KNiRuO4 (space group Pm)
functional: r²SCAN+U
volume per atom: 14 Å³/atom

Ca3PN (space group Pnma)
functional: r²SCANh
volume per atom: 21 Å³/atom
experiment: Ca3PN (Pm-3m): volume = 21.16 Å³/atom (diffraction)